DFT results

AgCuAl₂Se₄ in I-42m by DFT-HSE06 -> average volume per atom 23.2 Å^3/atom
ZrNb2W3 in P4/mmm by DFT-PBEsol -> average volume per atom 17.1 Å^3/atom
GeTaSi₂C₃Sn in Cm by DFT-r2SCAN -> average volume per atom 15.2 Å^3/atom
Mg₄Rh₃Cu in R-3m by DFT-PBEsol -> average volume per atom 14.6 Å^3/atom
beryllium chloride in I-42d by DFT-r2SCAN -> average volume per atom 20.7 Å^3/atom; vs lab value: BeCl2 (Ibam): volume = 22.58 Å³/atom (diffraction)
B8 beryllium telluride by DFT-PBEsol -> average volume per atom 18.7 Å^3/atom
Ba₂AuSb in P4/mmm by DFT-r2SCAN -> average volume per atom 35.4 Å^3/atom
KBr₂ in R-3m by DFT-r2SCAN -> average volume per atom 45.6 Å^3/atom
Sr6SnSiNF in F-43m by DFT-HSE06 -> average volume per atom 27.6 Å^3/atom
IrAl in P3m1 by DFT-r2SCAN -> average volume per atom 14.3 Å^3/atom
In₂SbGaAlAs₅ in Cm by DFT (LDA) -> average volume per atom 25.9 Å^3/atom
MgO in Fm-3m, +0.5% uniaxial strain along [111] by DFT-PBEsol -> average volume per atom 9.4 Å^3/atom; vs lab value: unstrained MgO (Fm-3m): volume = 9.33 Å³/atom (diffraction)
spinel cadmium indate in Fd-3m by PET-MAD-S 1.6 (machine-learned potential) -> average volume per atom 13.9 Å^3/atom; vs lab value: volume = 13.75 Å³/atom (diffraction)
MoSSe in Cm, +2.25% (100) biaxial strain by CHGNet 0.3.0+D3(BJ) (machine-learned potential) -> average volume per atom 18.9 Å^3/atom
Cd₄MgZnSe₅Te in Cm, -2% (001) biaxial strain by DFT-HSE06 -> average volume per atom 28.1 Å^3/atom
Hf2NbSi in P4/mmm by rSCAN -> average volume per atom 18.4 Å^3/atom
Nb2Ru in P-3m1, at 6 GPa by DFT-PBEsol -> average volume per atom 15.6 Å^3/atom
K2TeI6 in Fm-3m by AM05 -> average volume per atom 44.1 Å^3/atom
NbMo3 in Immm by DFT-PBEsol -> average volume per atom 15.8 Å^3/atom
Ti₃Mg₂ in R-3m, -1.6% (0001) biaxial strain by DFT-PBEsol -> average volume per atom 17.9 Å^3/atom
Ga₂AlNAs₂ in Cm by DFT-PBEsol -> average volume per atom 18.2 Å^3/atom
Co₂Pt₂NiAl in P4mm by DFT-r2SCAN -> average volume per atom 12.7 Å^3/atom
RbC in Immm by DFT-HSE06 -> average volume per atom 30.6 Å^3/atom
MgTl₂SiSe₄ in I-42m, +2% (001) biaxial strain by DFT (LDA) -> average volume per atom 25.2 Å^3/atom